Simulation summary

cubic GaN
functional: PBEsol
atomic volume: 11 Å³/atom
observed: GaN (P63mc): volume = 11.52 Å³/atom (diffraction)

PtAu₂In in I4̄m2, No. 119
functional: SevenNet-0 (machine-learned potential)
remark: without LO-TO splitting
highest Γ-point phonon frequency: 120 cm-1

Ti₄IrAg in P4/mmm, No. 123, pressure: 2 GPa
functional: r2SCAN
electronic DOS in a window of about ±0.2 eV centered on the Fermi energy: 0.490 states/eV per atom

Cs₂HgPbCl₆ in Fm3̄m, No. 225
functional: r2SCAN
conduction-band effective mass: 0.29 m₀

NbSe₂I₂ in C2/m, No. 12
functional: rev-vdW-DF2
atomic volume: 31 Å³/atom

Lu₂C₃N₆ in R3̄c, No. 167, +0.8% [11̄00] uniaxial strain
functional: HSE06
calculated E_gap: 5.4 eV

Rb₂AuAs in Cmcm, No. 63
functional: HSE06
calculated E_gap: 1.6 eV

SrCaNiGa in R3m, No. 160
functional: PBEsol
lowest zone-centre optic mode frequency (negative when imaginary): 81.96 cm-1
phonon resistivity ρ_ph perpendicular to c at T = 300 K: 25.04 uOhm cm
ρ_ph(300 K) along c: 31.11 uOhm cm
electron-phonon coupling constant λ: 0.495
average distance an electron travels between collisions at 300 K: 6.136 nm